Q: What does GFN1-xTB (tight binding) give for GaAlP2 (P3m1) (at 8 GPa)?
A: The lowest zone-center optical phonon frequency (negative if imaginary) is 58.74 1/cm.

As measured, unstrained In2O3 (R-3c) has a volume of 12.61 Å³/atom (diffraction).
Task: estimate the DFT (PBE) result for corundum-type In₂O₃ (R3̄c, No. 167) (+1% equibiaxial strain in (101̄0)).
Answer: average volume per atom 13.4 Å³/atom

Q: What does DFT (PBEsol) give for D022 TaAl₃ (I4/mmm, No. 139) (+2% strain applied along the [110] axis)?
A: The average Poisson strain is -0.273 %.

Task: estimate the SevenNet-0+D3(BJ) (machine-learned potential) result for Li₈GeO₆ (R3̄, No. 148) (remark: without LO-TO splitting).
Answer: ω_max(Γ) 667 1/cm